1. SnTi3O8 (Immm, No. 71): HSE06 with spin-orbit coupling where it matters, at 300 K electron density-of-states effective mass (HSE06) 1.28 mₑ
2. Na2SiTeO6 (R3, No. 146): DFT (r2SCAN) magnetic moment 0.00 μB/atom
3. CuYBaSe3 (Cmcm, No. 63): r2SCAN+rVV10 formation energy per atom -1.86 eV per atom
4. spinel magnesium gallate (Fd-3m, No. 227): hybrid DFT (HSE06) theoretical VBM–CBM gap 5.17 eV
5. MoRb2Se4 (Pnma, No. 62): G0W0 with the Bethe-Salpeter equation (from r2SCAN) theoretical optical band gap (G0W0-BSE) 1.79 eV, energy of the lowest-lying direct excitonic state at the G₀W₀+BSE level 1.79 eV, theoretical exciton binding energy Eb accounted for in the optical band gap 0.39 eV
6. NbYSi (P4/nmm, No. 129): DFT (r2SCAN) formation energy per atom -0.72 eV per atom
7. HfCu2Sr2Se5 (C2/m, No. 12): r2SCAN+rVV10 formation energy per atom -1.46 eV per atom
8. Nb3KS6 (P-6m2, No. 187): hybrid DFT (HSE06) theoretical VBM–CBM gap 0.00 eV
9. Ni2P2O7 (nickel pyrophosphate) (C2/m, No. 12): r2SCAN+U max. atomic moment 1.74 μB, μ_0M_s 0.00 T, FM stabilisation energy against the most favourable competing order -4 meV per magnetic atom
10. BaSO4 (Pnma): DFT (r2SCAN) elongation ratio of the Wulff shape 1.089, flatness of the equilibrium crystal shape 1.11, area fraction of the dominant facet family in the Wulff shape 51 %, weighted surface energy γ̄ (Wulff shape) 0.43 J m-2, formation energy of a 5 nm nanoparticle -2.398 eV per atom, sphericity of the equilibrium crystal shape 0.87
11. HfTaB4 (P6/mmm), (10-12) surface: BEEF-vdW, on RPBE's structures adsorption energy ΔE_H calculated with the BEEF-vdW functional -0.62 eV
12. alpha-calcium fluoride: DFT (r2SCAN) theoretical Eg (direct) 8.29 eV; vs lab value: smallest direct gap = 12.1 eV (far-UV reflectance)